Computed values

With PBEsol, we obtain for hexagonal RhPb (P6_3/mmc) a volume of 22 Å³/atom. Experiment gives RhPb (P6/mmm) a volume of 20.61 Å³/atom (diffraction). With r²SCAN, we obtain for tetragonal Ba2TiTaO6 (P4/mmm) an electronic density of states near the Fermi level (within about 0.2 eV) of 0.239 states/eV per atom. Calculations on monoclinic ordered In0.5Ga0.5P0.5As0.5 (Cm) with LDA yield a volume of 23 Å³/atom. Calculations on monoclinic Al6Sb5As (Pm) (ε_[100] = -3%, uniaxial) with PBEsol yield a longest Al bond length in the first coordination shell of 2.677 Å and an average Poisson strain of 0.812 %. With PET-OMAD-S (machine-learned potential), we obtain for AlB2-type CaSi2 a volume of 20 Å³/atom. As measured, CaSi2 (P-3m1) has a volume of 22.25 Å³/atom (diffraction). With rev-vdW-DF2, we obtain for AgGaSeTe (Cm) a volume of 23 Å³/atom. With PBE, we obtain for tetragonal ZrCd (P4/nmm) (remark: doubtful: it includes the strain energy of another functional's geometry) a ΔHf of -0.1 eV/atom. With r2SCAN+rVV10, we obtain for cubic V (Im-3m) (external pressure of 10 GPa) a volume of 13 Å³/atom. Experiment gives V (Im-3m) at ambient pressure a volume of 13.86 Å³/atom (diffraction). Calculations on rhombohedral ordered MgSn0.5Ge0.5O3 (R3) (ε_[1-100] = -0.8%, uniaxial) with rigid-ion Morse (force field) yield a volume of 11 Å³/atom. Calculations on orthorhombic MnFePtNi5 (Immm) (ε_[001] = -1%, uniaxial) with PBEsol yield a volume of 11 Å³/atom. With PBEsol, we obtain for Ga3AlO6 (Cm) (-1.5% biaxial strain in the (001) plane) a cell parameter a of 11.97 Å, a b-axis lattice constant of 2.962 Å, a lattice parameter c of 5.832 Å, a theoretical density of 5.495 g/cc, a ⟨dNN⟩ of 1.850 Å and a distance from oxygen to the closest atom in its first coordination shell of 1.829 Å. With HSE06@PBE, we obtain for MgZn5O6 (Cm) (-3% uniaxial strain along [100]) a theoretical lowest direct bandgap of 2.936 eV. With PBE0@PBE, we obtain for trigonal Al3As2Sb (P3m1) (ε_biax = +1% in the (0001) plane, all other strains zero) a theoretical band gap Eg of 1.6 eV. With LAK, we obtain for an atomically thin sheet of AgInI2 (uniaxially strained by +1.6% along a shortest lattice vector, transverse dimensions unchanged) (remark: doubtful) a harmonic average of the effective mass of holes over crystal directions of 0.896 mₑ. Calculations on hexagonal ordered Ta0.4Nb0.6N (P-6m2) with SevenNet-l3i5 (machine-learned potential) yield a single-crystal elastic constant C44 of 179.7 GPa. Calculations on trigonal ordered GaTe0.5Se0.25S0.25 (P3m1) with HSE06@PBE yield a theoretical band gap Eg of 0.5 eV.